DFT results

Q: What does rev-vdW-DF2 give for massicot (lead monoxide) (+1% [010] uniaxial strain)?
A: The mean atomic volume is 19.8 Å³ per atom.
Experimentally, unstrained PbO (Pbcm) has a volume of 19.08 Å³/atom (diffraction).

Q: What does PBEsol give for the Pt-Pd-Sn compound Pt3Pd4Sn [#12]?
A: The frequency of the lowest Γ-point optical mode (negative values denote imaginary frequencies) is 72.45 cm-1.